Simulation summary

- monoclinic Rb2LiCuGa2Al2S8 (space group C2/c, no. 15): r²SCANh volume per atom 22.7 A^3/atom
- monoclinic NdTaO4 (space group P21/c, no. 14): r²SCAN volume per atom 13.8 A^3/atom [measured: NdTaO4 (C2/c): volume = 13.12 Å³/atom (diffraction)]
- monoclinic Ta4Ni3IrPt4 (space group Pm, no. 6): r²SCAN volume per atom 14.9 A^3/atom
- monoclinic Cs2Ca2HfNb2O10 (space group P21/c, no. 14): r²SCAN volume per atom 15.1 A^3/atom